First-principles data

CuHg<sub>3</sub> (P6<sub>3</sub>/mcm) | r2SCAN+D3 | K<sub>0</sub>: 46 GPa
PdTi11O24 (C222) | r2SCAN+U | shear modulus of elasticity: 64 GPa | modulus of elasticity: 172 GPa
Cs<sub>3</sub>GaIn<sub>4</sub>Pd<sub>3</sub> (P-6m2) | r2SCAN+rVV10 | Wulff area ratio A<sub>hkl</sub>/A<sub>total</sub> for the dominant form: 65 % | elongation of the Wulff polyhedron: 1
MgSnN2 (P-4m2) | r2SCAN+rVV10 | heat of formation: -0.53 eV atom⁻¹
chrysoberyl (Al<sub>2</sub>BeO<sub>4</sub>) | r²SCAN | K<sub>0</sub>: 236 GPa [observed: bulk modulus 242 GPa (high-pressure X-ray diffraction)]
BiCsO<sub>5</sub>S(120) surface (P-1) | r²SCAN | surface energy σ: 0.20 J m-2
Ir<sub>5</sub>Ni<sub>10</sub>OsTe<sub>32</sub>(001) surface (C2) | the study of adsorption in HSE06 (starting from r2SCAN's structures) | HSE06 adsorption energy of H: 0.08 eV | HSE06 adsorption energy of S: 0.61 eV | hydrogen adsorption energy minus sulfur adsorption energy with the HSE06 hybrid functional: -0.53 eV
HfNi<sub>2</sub>Zr<sub>2</sub> (C2/m) | r²SCAN | density: 8.89 g/cm3 | ΔE vs. competing phases: 32 meV atom⁻¹ | density of states at the Fermi level: 0.80 per eV per atom
Be<sub>3</sub>Se<sub>2</sub>Te (I-4m2), lithium-on-beryllium substitution | the study of a defect (r2SCAN+rVV10, against HSE06's band edges, with one trapped carrier's self-interaction removed) | defect formation energy at mid-gap under the most favorable growth conditions: 0.33 eV
RbZn13 (Fm-3c) | r²SCAN | volume: 16.2 A^3/atom
CuO<sub>2</sub>Pd (Pmna) | r²SCAN | density: 7.25 g/cm3 | ΔE vs. competing phases: -33 meV atom⁻¹ | atomisation energy per atom: 4.13 eV atom⁻¹
C<sub>6</sub>Ge<sub>4</sub>Hf<sub>12</sub>PbTl (P3) | r²SCAN | density: 12.19 g/cm3 | ΔE vs. competing phases: 89 meV atom⁻¹ | atomisation energy per atom: 6.72 eV atom⁻¹ | density of states at the Fermi level: 0.25 per eV per atom
Al<sub>2</sub>CdLi<sub>2</sub>MgP<sub>4</sub> (I-4) | r²SCAN | net spin moment: 0.00 μB per atom
B<sub>3</sub>C<sub>3</sub>N<sub>2</sub> (P-6m2) | r²SCAN | density: 2.05 g/cm3 | ΔE vs. competing phases: 121 meV atom⁻¹ | atomisation energy per atom: 6.95 eV atom⁻¹
B<sub>4</sub>C<sub>17</sub>Ti<sub>14</sub>W<sub>4</sub> (R-3m) | r²SCAN | heat of formation: -0.75 eV atom⁻¹
Ho<sub>2</sub>O<sub>4</sub>SiTe (Pbcm) | r²SCAN (remark: 4f levels left out) | computed VBM–CBM gap: 2.34 eV
Ba<sub>8</sub>Bi<sub>2</sub>O<sub>11</sub> (Cm) | r²SCAN | density: 6.59 g/cm3 | ΔE vs. competing phases: 48 meV atom⁻¹ | atomisation energy per atom: 4.91 eV atom⁻¹
Ca<sub>3</sub>N<sub>6</sub>Si<sub>2</sub>Sr<sub>2</sub>(10-1) surface (C2/m) | r²SCAN | surface energy σ: 1.03 J m-2
wolframite-type MoO<sub>4</sub>Zn(010) surface, slab: large | the study of adsorption in HSE06 (starting from r2SCAN's structures) | E<sub>ads</sub> of OH (HSE06): 2.50 eV
BeGa<sub>3</sub>LiMg<sub>2</sub>Te<sub>8</sub> (P-4) | HSE | computed smallest direct gap: 2.34 eV | computed band gap with SOC: 2.07 eV
Sr4Ti3GeO12 (P4/mmm), (111) surface | r²SCAN | surface energy σ: 1.19 J m-2
Mg2ZnBeTe4 (I-4), Sb on Te's site | r2SCAN, against HSE06's band edges | donor level below the CBM: 2.67 eV | E<sub>A</sub> − E<sub>V</sub> of the dopant: 0.93 eV | deepest defect transition level, from the nearer of the VBM and CBM: 0.93 eV
B<sub>8</sub>CoCr (P2/m) | r²SCAN | net spin moment: 0.00 μB per atom
CaC2-II (C2/c) | HSE06 with spin-orbit coupling where it matters, over all directions | electron effective mass: 0.47 m0
GeLa<sub>4</sub>S<sub>2</sub>(023) surface (Cmcm) | r²SCAN | surface energy σ: 0.75 J m-2
Ca<sub>5</sub>Mg<sub>4</sub>N<sub>6</sub> (C2/m) | r²SCAN | density: 2.97 g/cm3 | ΔE vs. competing phases: 36 meV atom⁻¹ | atomisation energy per atom: 4.00 eV atom⁻¹
CSi<sub>3</sub>Y<sub>5</sub> (P6<sub>3</sub>/mcm) | r²SCAN | density: 4.49 g/cm3 | ΔE vs. competing phases: 48 meV atom⁻¹ | atomisation energy per atom: 5.41 eV atom⁻¹ | density of states at the Fermi level: 0.70 per eV per atom
LiBeB5As (Cmce), Ge on As's site | the study of a defect (r2SCAN+rVV10, against HSE06's band edges) | defect formation energy at mid-gap under the most favorable growth conditions: 0.66 eV
O<sub>4</sub>PtSr<sub>2</sub> (P-62m) | HSE | computed smallest direct gap: 2.45 eV | computed band gap with SOC: 2.44 eV
Al<sub>7</sub>Cs<sub>2</sub>Ge<sub>3</sub>Ir<sub>4</sub>Ru<sub>8</sub>Si<sub>2</sub> (P4mm) | r2SCAN+rVV10 | elongation of the Wulff polyhedron: 1 | flatness of the crystal's equilibrium form: 3.59 | Wulff area ratio A<sub>hkl</sub>/A<sub>total</sub> for the dominant form: 63 % | Wulff-shape surface energy Σγ_hkl A<sub>hkl</sub>/ΣA_hkl: 1.01 J m-2 | energy of formation of a 5 nm nanocrystal: -0.357 eV atom⁻¹ | equilibrium morphology sphericity: 0.71
Dy<sub>8</sub>Ge<sub>6</sub>Na<sub>2</sub>O<sub>26</sub> (P-3) | r²SCAN (remark: 4f moments left out) | net spin moment: 0.00 μB per atom
Cs<sub>2</sub>F<sub>9</sub>Mg<sub>3</sub>Rb (R-3m) | r2SCAN+rVV10 | heat of formation: -3.55 eV atom⁻¹